Computed values

Crystal  Space group  Functional  Result  measured
c-Na₃SbS₄  -  r2SCAN  electronic part of the relative permittivity (εel) 4.37; min. optical phonon freq. 54 cm⁻¹; wavenumber of the highest vibrational mode at the Brillouin zone center with TO–LO splitting 399 cm⁻¹; vibrational frequency of sodium moving in phase with its own copies 129 cm⁻¹  -
Au2GeS3  Cmc21  r2SCAN  electronic part of the relative permittivity (εel) 6.59; lowest zone-centre optical mode frequency 20 cm⁻¹; wavenumber of the highest vibrational mode at the Brillouin zone center with TO–LO splitting 415 cm⁻¹; dielectric factor 1/ε∞ − 1/ε0 in the Fröhlich coupling 0.0282  -
monoclinic NaBeAlN₂  P2/m  r2SCAN  electronic part of the relative permittivity (εel) 4.04; lowest zone-centre optical mode frequency 132 cm⁻¹; wavenumber of the highest vibrational mode at the Brillouin zone center with TO–LO splitting 1005 cm⁻¹; mean infrared-active phonon frequency 228 cm⁻¹  -
orthorhombic PrYO₃  Pnma  r2SCAN  electronic part of the relative permittivity (εel) 4.22; lowest zone-centre optical mode frequency 70 cm⁻¹; wavenumber of the highest vibrational mode at the Brillouin zone center with TO–LO splitting 623 cm⁻¹; mean infrared-active phonon frequency 114 cm⁻¹  -
tetragonal YOBr  P4/nmm  r2SCAN  electronic part of the relative permittivity (εel) 3.96  -
trigonal NaBaLaCl₆  P3  r2SCAN  electronic part of the relative permittivity (εel) 3.25  -
NdTaO4  P21  r2SCAN  electronic part of the relative permittivity (εel) 4.65; lowest zone-centre optical mode frequency 60 cm⁻¹; wavenumber of the highest vibrational mode at the Brillouin zone center with TO–LO splitting 888 cm⁻¹; mean infrared-active phonon frequency 144 cm⁻¹  NdTaO4 (M-type fergusonite, I2/a, C2/c): electronic permittivity 4.57 (ceramic, 300 K, infrared reflectivity fit)
orthorhombic Hf₃HF₁₁  Ibam  r2SCAN  electronic part of the relative permittivity (εel) 3.22; min. optical phonon freq. -1004 cm⁻¹; wavenumber of the highest vibrational mode at the Brillouin zone center with TO–LO splitting 1075 cm⁻¹; maximum principal refractive index n_max 2.06; largest principal value of Z*(Hf) 8.82 e  -
orthorhombic LaBiS₃  Pnma  r2SCAN  electronic part of the relative permittivity (εel) 8.94; lowest zone-centre optical mode frequency 30 cm⁻¹; wavenumber of the highest vibrational mode at the Brillouin zone center with TO–LO splitting 318 cm⁻¹  -
Ba2Ge2TeO9  I222  r2SCAN  electronic part of the relative permittivity (εel) 3.62; lowest zone-centre optical mode frequency 69 cm⁻¹; wavenumber of the highest vibrational mode at the Brillouin zone center with TO–LO splitting 731 cm⁻¹; mean infrared-active phonon frequency 187 cm⁻¹  -
triclinic Hg₂P₂Se₆  P1̄  r2SCAN  electronic part of the relative permittivity (εel) 7.53  -
hexagonal Ra₂SrBr₆  P6̄  r2SCAN  electronic part of the relative permittivity (εel) 3.43  -
tetragonal Na₃Li₅Si₂O₈  I4₁  r2SCAN  electronic part of the relative permittivity (εel) 2.46; min. optical phonon freq. 74 cm⁻¹; wavenumber of the highest vibrational mode at the Brillouin zone center with TO–LO splitting 992 cm⁻¹; dielectric factor 1/ε∞ − 1/ε0 in the Fröhlich coupling 0.282  -
Rb2KScCl6  Fm-3m  r2SCAN  electronic part of the relative permittivity (εel) 2.56  -
hexagonal CuSeCN  P6₃mc  r2SCAN  electronic part of the relative permittivity (εel) 4.62  -
CsLuO2  Ima2  r2SCAN  electronic part of the relative permittivity (εel) 3.17; lowest zone-centre optical mode frequency -32 cm⁻¹; wavenumber of the highest vibrational mode at the Brillouin zone center with TO–LO splitting 728 cm⁻¹  -
hexagonal KSr(CO₃)F  P6̄m2  r2SCAN  electronic part of the relative permittivity (εel) 2.25; lowest zone-centre optical mode frequency 66 cm⁻¹; wavenumber of the highest vibrational mode at the Brillouin zone center with TO–LO splitting 1519 cm⁻¹; mean infrared-active phonon frequency 78 cm⁻¹  -
Tl2HfSe3  C2/m  r2SCAN  electronic part of the relative permittivity (εel) 9.94  -
tetragonal SrY₂Si₃O₁₀  P4/mmm  r2SCAN  electronic part of the relative permittivity (εel) 3.64; lowest zone-centre optical mode frequency 54 cm⁻¹; wavenumber of the highest vibrational mode at the Brillouin zone center with TO–LO splitting 1046 cm⁻¹; mean infrared-active phonon frequency 91 cm⁻¹  -
trigonal LiScS₂  P3̄m1  r2SCAN  electronic part of the relative permittivity (εel) 6.27; lowest zone-centre optical mode frequency 145 cm⁻¹; wavenumber of the highest vibrational mode at the Brillouin zone center with TO–LO splitting 434 cm⁻¹; lowest polar phonon frequency 145 cm⁻¹; birefringence Δn at zero frequency 1.00  -
trigonal TlGeSbTe₃  P3m1  r2SCAN  electronic part of the relative permittivity (εel) 36.56  -
cubic Cs₂LiAlCl₆  Fm3̄m  PBEsol  electronic part of the relative permittivity (εel) 3.13; lowest zone-centre optical mode frequency 59 cm⁻¹; wavenumber of the highest vibrational mode at the Brillouin zone center with TO–LO splitting 371 cm⁻¹; mean infrared-active phonon frequency 102 cm⁻¹  -
orthorhombic BaCaSi  Pnma  r2SCAN  electronic part of the relative permittivity (εel) 14.15; lowest zone-centre optical mode frequency 51 cm⁻¹; wavenumber of the highest vibrational mode at the Brillouin zone center with TO–LO splitting 253 cm⁻¹  -
cubic TlAgTe  F4̄3m  r2SCAN  electronic part of the relative permittivity (εel) 19.02; lowest zone-centre optical mode frequency 61 cm⁻¹; wavenumber of the highest vibrational mode at the Brillouin zone center with TO–LO splitting 94 cm⁻¹; average Born effective charge of Tl 2.36 e; maximum principal refractive index n_max 4.36  -
RbSrBeF5  P3m1  r2SCAN  electronic part of the relative permittivity (εel) 2.11; lowest zone-centre optical mode frequency 70 cm⁻¹; wavenumber of the highest vibrational mode at the Brillouin zone center with TO–LO splitting 962 cm⁻¹; mean infrared-active phonon frequency 106 cm⁻¹  -
RbNaBe2F6  P1  r2SCAN  electronic part of the relative permittivity (εel) 1.82  -
triclinic CaBe₂(BO₃)₂  P1̄  r2SCAN  electronic part of the relative permittivity (εel) 2.78; lowest zone-centre optical mode frequency 146 cm⁻¹; wavenumber of the highest vibrational mode at the Brillouin zone center with TO–LO splitting 1492 cm⁻¹  -
rhombohedral Bi₂CdTe₄  R3̄m  r2SCAN  electronic part of the relative permittivity (εel) 20.15  -
hexagonal Ba₂HgO₃  P6̄m2  r2SCAN  electronic part of the relative permittivity (εel) 3.83  -
orthorhombic ErScO₃  Pnma  r2SCAN  electronic part of the relative permittivity (εel) 4.32; lowest zone-centre optical mode frequency 76 cm⁻¹; wavenumber of the highest vibrational mode at the Brillouin zone center with TO–LO splitting 709 cm⁻¹; mean infrared-active phonon frequency 135 cm⁻¹  -
delafossite AgTaN₂  -  r2SCAN  electronic part of the relative permittivity (εel) 11.60  -
orthorhombic Sc₂WO₆  P2₁2₁2₁  PBEsol  electronic part of the relative permittivity (εel) 5.44; lowest zone-centre optical mode frequency 61 cm⁻¹; wavenumber of the highest vibrational mode at the Brillouin zone center with TO–LO splitting 847 cm⁻¹; mean infrared-active phonon frequency 171 cm⁻¹  -